First-principles data

According to CHGNet 0.3.0 (machine-learned potential), tellurium-I (remark: doubtful: it relaxed to a cell whose proportions differ from the given one's by over 8%) has a volume of 38.3 Å³ per atom. Experimentally, Te (P3121) has a volume of 33.77 Å³/atom (diffraction).
At the r2SCAN meta-GGA level, pyrochlore Y2Hf2O7 (Fd-3m) (+1% uniaxial strain along [001]) shows a computed smallest direct gap of 3.908 eV.
At the r2SCAN meta-GGA level, Pd4Ni3 (R-3m) (spins ferromagnetic) shows a density of states within about 0.4 eV of the Fermi level of 0.929 states/eV per atom, a spin polarisation near the Fermi level of -60.93 % and a largest spin moment on one atom of 1.130 μB.
At the PBE+D3(BJ) level, cubic trilithium bismuthide (-1.5% strain applied along the [111] axis) shows a lowest optical phonon at the zone centre (negative if imaginary) of 200.6 cm⁻¹.
At the GGA-PBEsol level, ZrMoN2 (P4/mmm) (remark: doubtful: it includes the strain energy of another functional's geometry) shows an energy of formation of -1.09 eV per atom.
According to PET-OMat-S+D3(BJ) (machine-learned potential), Sn3Ge3Si6N16 (P1) has a volume of 12.3 Å³ per atom.
According to GGA-PBE, TiNbO4 (Pmn21) (+1.2% biaxial strain parallel to (100)) has a density of states within about 0.4 eV of the Fermi level of 0.394 states/eV per atom.
At the GGA-PBEsol level, naquite (iron monosilicide) (+0.5% biaxial strain parallel to (111)) (remark: doubtful: the gap is so narrow that the bands may be crossed or inverted) shows a computed smallest direct gap of 0.152 eV. In experiments on unstrained FeSi (cubic FeSi (B20), P213), the smallest direct gap is 0.07 eV (single crystal, 7 K, spectroscopic ellipsometry).
At the GGA-PBEsol level, BaAl2SnO6 (I-42m) shows a computed smallest direct gap of 0.794 eV.
At the GGA-PBEsol level, YScSi2O7 (C2) (+1% uniaxial strain along [100]) shows a static permittivity of 10.2.
At the r2SCAN+rVV10 level, Si6C5Ge (P3m1) (remark: doubtful: it includes the strain energy of another functional's geometry) shows an energy of formation of -0.10 eV per atom.
According to r2SCAN meta-GGA, a free-standing 2D crystal of V2Se3Te (in-plane εxx = εyy = +1.2%) (remark: doubtful) has an ionization potential of 5.34 eV.
According to GFN1-xTB (tight binding), Ga7AlAs8 (Cm) (+1% biaxial strain parallel to (100)) has a volume of 24.1 Å³ per atom.
According to GGA-PBE, RuIrSi4 (P4/mmm) has a density of 7.286 g/cm³, a mean distance to the nearest neighbour of 2.463 Å, a lattice constant a of 3.927 Å, a lattice constant c of 5.995 Å and a mean distance from the Ir site to its 8 nearest neighbours of 2.481 Å.
According to PBE0@PBE, WMoTe4 (Pmma) (+1% strain applied along the [001] axis) has a computed band gap of 1.80 eV.
According to GGA-PBE, Cd2SSe (P3m1) has a volume of 27.9 Å³ per atom.
At the r2SCAN meta-GGA level, FeNiB2 (Pmc21) shows a computed band gap of 0.00 eV.
According to GGA-PBE, Au4PbSnP4 (Amm2) (-0.75% biaxial strain parallel to (001)) (remark: doubtful) has a density of states at the Fermi level of 0.337 states/eV per atom.
According to GGA-PBE, lithium cesium chromate (F-43m) (+1.5% biaxial strain parallel to (111)) (remark: without LO-TO splitting) has a top optical phonon of 911 cm⁻¹.
At the GGA-PBEsol level, Pt3Zn3AlSn (Amm2) (at 12 GPa) shows a density of states within about 0.2 eV of the Fermi level of 0.282 states/eV per atom.
According to DFT-LDA, IrCu (P-6m2) has a lowest optical phonon at the zone centre (negative if imaginary) of 108.8 cm⁻¹.
At the GFN1-xTB (tight binding) level, In4Al3P3As4 (R3m) shows a volume of 24.4 Å³ per atom.
At the GGA-PBEsol level, Ti3SiO8 (P2/m) (-1.2% biaxial strain parallel to (001)) shows a hole mass (harmonic mean over directions) of 2.407 m_e, an energy relative to the unstrained cell of 3.258 meV/atom and a mean in-plane stress, positive in tension of -4.177 GPa.
According to DFT-LDA, TiCoCuAg (P4mm) has a density of states within about 0.2 eV of the Fermi level of 0.879 states/eV per atom.